Computed values

Sr2Pt2Sn [Immm]
functional: r2SCAN
intrinsic resistivity at 300 K: 31.7 μΩ·cm

Fe2Pd4CuPt [Cmmm]
functional: r2SCAN
volume: 14.1 Å^3/atom

MgMnCo₂ [P4/mmm], -2.25% biaxial strain parallel to (001)
functional: r2SCAN+rVV10
volume: 12.1 Å^3/atom

CaMg₅As₄ [P3̄m1]
functional: LDA
Debye temperature Θ_D from the average sound velocity: 361.0 K

Ir₂PtZn₄ [Cmmm]
functional: r2SCAN
density of states N(E) averaged over approximately E_F ± 0.2 eV: 0.392 states/eV per atom

LiSc₂NbO₆ [R3], +4.5% biaxial strain parallel to (0001)
functional: r2SCAN
remark: without LO-TO splitting
highest-frequency Γ mode without LO–TO splitting: 696 cm-1

Ba4SiGeS4Se4 [Pm]
functional: SCAN
remark: doubtful: it includes the strain energy of another functional's geometry
ΔH_f: -1.73 eV atom⁻¹

BaLaRh₂Ge₂ [P4mm]
functional: PBEsol+DMFT
largest persistent d-electron local moment in the paramagnet: 0.040 μ_B
largest unscreened (instantaneous) d-shell local moment: 1.195 μ_B
quasiparticle mass enhancement factor m*/m_b: 1.030

TiZrCrMo₃ [R3m]
functional: PET-OMat-S (machine-learned potential)
Hill-averaged shear modulus G_H: 52.06 GPa
Hill-averaged Young's modulus: 142.8 GPa
single-crystal elastic constant C11: 272.2 GPa
single-crystal elastic constant C12: 164.7 GPa
single-crystal elastic constant C13: 137.9 GPa
single-crystal elastic constant C33: 249.2 GPa

InGaAl₂P₄ [P3m1]
functional: SCAN+rVV10
volume: 21.5 Å^3/atom

GaAlN2 [P3m1]
functional: PBEsol
relative energy E_rel (reference: R3m structure): -10.60 meV per atom

Mg₂HfO₄ [Pbam]
functional: PBEsol
remark: doubtful
ΔH_f: -3.02 eV atom⁻¹

CuAg₂C₃N₃Se₃ [Cm]
functional: LDA
ΔH_f: 0.36 eV atom⁻¹

SrMgO₂ [P3₁21]
functional: vdW-DF3-opt2
effective mass of electrons: 0.39 m0

Y₄ZrNbZn₆ [C2/m]
functional: PBEsol
remark: without LO-TO splitting
highest-frequency Γ mode without LO–TO splitting: 195 cm-1

CdCoOS [P4/nmm]
functional: PBEsol
single-crystal elastic constant C13: 52.69 GPa
single-crystal elastic constant C33: 76.91 GPa
single-crystal elastic constant C44: 0.64 GPa
maximum local spin moment: 0.687 μ_B
VRH Poisson's ratio: 0.414

AuGaSiSe₄ [I4̄]
functional: PBEsol
remark: doubtful
static relative permittivity: 13.0

LiCuGa2Se2S2 [C2], +1.2% biaxial strain in the (010) plane
functional: r2SCAN
remark: without LO-TO splitting
highest-frequency Γ mode without LO–TO splitting: 383 cm-1

La2PdPt [Amm2], on the lattice of La2PdCu
functional: r2SCAN
density of states N(E) averaged over approximately E_F ± 0.2 eV: 0.728 states/eV per atom
average v_F: 5.232 10⁵ m/s
Drude plasma energy ħω_p averaged over directions: 4.950 eV
orientationally averaged ρλ figure of merit: 12.05 10⁻¹⁶ Ω m²

chalcopyrite AgFeSe₂ [I4̄2d]
functional: AM05
maximum local spin moment: 3.176 μ_B

delta-GaSe [P63mc], -2% uniaxial strain along [11-20]
functional: evGW0@r2SCAN
theoretical lowest direct band-gap energy E_dir: 2.418 eV
expt.: GaSe (P63mc): band gap 3.5 eV (film, 1 layer, 77 K, scanning tunnelling spectroscopy)

SbTaO4 [Cmc21]
functional: SevenNet-0+D3(BJ) (machine-learned potential)
Hill-averaged shear modulus G_H: 37.36 GPa
Hill-averaged Young's modulus: 96.68 GPa
VRH Poisson's ratio: 0.294
longitudinal sound velocity v_l (polycrystalline): 4.170 km s⁻¹
transverse acoustic velocity v_T in polycrystalline form: 2.253 km s⁻¹
Debye temperature Θ_D from the average sound velocity: 312.2 K

In3Sb2 [P-3m1]
functional: HSE06
ΔH_f: -0.03 eV atom⁻¹

wolframite-type indium orthovanadate [P2/c], +0.75% biaxial strain parallel to (100)
functional: HSE12s
theoretical bandgap: 3.27 eV

Ga₄Ge₂TeSe [I4̄]
functional: PBEsol+D3
volume: 24.6 Å^3/atom

HfTiCu [I4mm], uniaxial [100] strain of -3%
functional: HSE06
theoretical bandgap: 0.00 eV

Zn₂ZrTi [P4mm]
functional: r2SCAN+rVV10
density of states N(E) averaged over approximately E_F ± 0.2 eV: 0.761 states/eV per atom
average v_F: 3.057 10⁵ m/s

PbSi7C8 [R3m]
functional: r2SCAN
ΔH_f: -0.01 eV atom⁻¹

orthorhombic bismuth sulphide
functional: LDA
theoretical lowest direct band-gap energy E_dir: 1.286 eV
expt.: Bi2S3 (Pnma): smallest direct gap 1.7 eV (electrodeposited film)

KO4Cl [I-42m]
functional: LDA
volume: 15.3 Å^3/atom
expt.: KO4Cl (Pnma): volume 14.80 Å³/atom (120 K, diffraction)

Ni2In3 [P-3m1]
functional: PBEsol
theoretical bandgap: 0.00 eV

W₃Ta₂C₅ [P6̄m2]
functional: r2SCAN
volume: 10.8 Å^3/atom